Computed values

HSE06+D3(BJ) gives a substitutional Te impurity at the Se site (Te_Se) in AgSe2NbO7 [Cmcm] (1 in 8) a theoretical widest gap in the density of states around E_F of 2.894 eV and a theoretical gap between the highest occupied and lowest unoccupied levels of 2.894 eV. When undoped AgSe2NbO7 (Cmcm) is measured, the band gap is 3.12 eV (powder, 295 K, diffuse reflectance).
DFT (PBEsol) predicts that FeTiP(10-10) surface [P-62m] (5.1 Å film) has a density of states within about 0.2 eV of the Fermi energy of 1.070 states/eV per atom, a spin polarisation near the Fermi level of -27.78 % and a largest atomic spin magnetic moment of 1.976 μB.
PBE0 predicts that a substitutional Ru impurity at the Zn site (Ru_Zn) in orthorhombic ZnSiN2 [Pna21] (25% Ru) has a net spin magnetisation per cell of 2 μB and a largest atomic spin magnetic moment of 1.287 μB.
r2SCAN meta-GGA gives Ga2Cu3Au6(100) surface [P-1] (13.7 Å film) (remark: doubtful: the cells may differ in a second way, such as a distortion that only some of them made, so their differences needn't come from the stated change) a density of states within about 0.2 eV of the Fermi energy of 0.320 states/eV per atom.
EV93 gives NaSr2Ta3O9 [P-3m1] a density of states within about 0.4 eV of the Fermi energy of 0.198 states/eV per atom.
DFT (PBEsol) predicts that TaAu3SeS3 [R3m] (remark: doubtful) has a static dielectric constant κ of 8.3.
HSE06 hybrid DFT predicts that HgTlLiTe2(110) surface [C2/m] (8.6 Å film) has an electron affinity of 3.31 eV.
DFT (PBEsol) predicts that a substitutional Cl impurity at the Te site (Cl_Te) (5-fold site) in Ge2SbTe4 [P-1] (1 in 20) has a density of states within about 0.4 eV of the Fermi energy of 0.342 states/eV per atom.
rev-vdW-DF2 gives a substitutional I impurity at the S site (I_S) (next to 4 Cu) in Cu4NaS4 [P-3m1] (25% I) a density of states within about 0.4 eV of the Fermi energy of 0.358 states/eV per atom.
r2SCAN meta-GGA predicts that a substitutional W impurity at the Mo site (W_Mo) in SnReMo2S8 [Imm2] (1 in 4) has a density of states within about 0.4 eV of the Fermi energy of 0.094 states/eV per atom.
GAM predicts that beta-Nb2C(11-20) surface [P-31m] (5.4 Å film) has a theoretical band-gap energy of 0.00 eV. In experiments on bulk NbC0.5 (alloy, orthorhombic), the band gap is 0 eV (a metal, no gap).
r2SCAN meta-GGA predicts that a neutral N-on-C antisite defect (N_C) in HfTi3CN3 [Pm-3m] (32-atom cell, from the pure elements) has a defect formation energy of -1.54 eV.
DFT (PBEsol) gives HgAg2SiOSe3 [Cm] a cell volume per atom of 23.0 Å³ per atom.
r2SCAN+SOC gives ordered Zr0.4Ti0.6N(010) surface [Immm] (8.8 Å film) a theoretical band-gap energy of 0.00 eV.
DFT-LDA predicts that SnGa5Ti4 [P4/m] (remark: doubtful: it includes the strain energy of another functional's geometry) has an E_f of -0.47 eV per atom.
PBEsol+U predicts that Zr substituting for Zn in ZnO2 [Pa-3] (1 in 16) has a net spin magnetisation per cell of 1.998 μB and a largest atomic spin magnetic moment of 0.237 μB.
N12 gives Co10Ni3Pt3 [Imm2] (remark: doubtful: it includes the strain energy of another functional's geometry) a Co5Pt3–Co5Ni3 mixing energy (Cmmm endmembers as reference) of -0.263 meV atom⁻¹.
HSE06 hybrid DFT gives Cu2CeLiP2(11-20) surface [P-3m1] (4.0 Å film) an ionization potential of 3.58 eV.
HSE06 hybrid DFT predicts that Al2Rh [P-62m] has a density of states within about 0.4 eV of the Fermi energy of 0.221 states/eV per atom.
r2SCAN meta-GGA gives a neutral Ba vacancy defect (v_Ba) (15-fold site) in Mg7Ba6 [R-3m] (26-atom cell, Mg-rich) a defect formation energy of 0.97 eV.
HSE06 hybrid DFT gives the (10-10) surface of NaLuO2 [R-3m] (3.8 Å film) a theoretical direct gap E_g,dir of 1.729 eV.
r2SCAN meta-GGA gives Mn substituting for Y in A-type Y2O3 (1 in 12) a lattice parameter along the a axis of 3.642 Å, a cell length c of 5.870 Å, an average of the 7 shortest interatomic distances from the doping site of 2.429 Å and an atomic volume change ΔΩ/Ω_0 of -0.417 %.
r2SCAN+rVV10 gives a substitutional Rb impurity at the Ba site (Rb_Ba) in FeLaBa2O6 [Fm-3m] (1 in 8) (remark: not the ground state) a net spin magnetisation per cell of 13 μB and a largest atomic spin magnetic moment of 2.513 μB.
r2SCAN meta-GGA gives B2 GaRh [Pm-3m] a lattice parameter along the a axis of 3.005 Å, a mass per unit volume of 10.56 g/cm3, an avg. NN distance r_NN of 2.603 Å and a separation of the closest pair of atoms of 2.603 Å. Measurements on GaRh (Pm-3m) find a = 3.01 Å (CsCl type).
DFT (PBEsol) gives a substitutional Mo impurity at the P site (Mo_P) in Cu2AgPS4 [Pmn21] (1 in 4) a substitution energy E_sub of 0.10 eV.
LDA (VWN) gives MnCo [Pmma] a density of states within about 0.2 eV of the Fermi energy of 0.989 states/eV per atom and an average electron speed at the Fermi level of 2.794 10⁵ m/s.
DFT (PBEsol) gives Au2Nb(11-20) surface [P6/mmm] (6.9 Å film) a density of states within about 0.2 eV of the Fermi energy of 1.015 states/eV per atom.
r2SCAN+rVV10 gives a neutral Mo vacancy defect (v_Mo) in MoBr3 [Pmmn] (32-atom cell) a net spin magnetisation per cell of 0.000 μB and a largest atomic spin magnetic moment of 2.218 μB.
rev-vdW-DF2 predicts that a neutral Sb vacancy defect (v_Sb) (site 2 of 2) in Al6PAs3Sb2 [Pm] (24-atom cell, from the pure elements) (remark: doubtful: it includes the strain energy of another functional's geometry) has a defect formation energy of 2.83 eV.
r2SCAN+D3(BJ) predicts that a substitutional B impurity at the N site (B_N) (next to 3 Hf, 2 Ti and 1 Zr) in Ti2ZrHf5N4 [P1] (1 in 12) has a density of states within about 0.4 eV of the Fermi energy of 0.425 states/eV per atom.
r2SCAN meta-GGA gives Ti3Zr2Ge4 [P21/c] a theoretical band-gap energy of 0.00 eV.
HSE06 hybrid DFT predicts that Ir3Hf2Mg(101) surface [P4/mmm] (9.0 Å film) has a theoretical band-gap energy of 0.00 eV.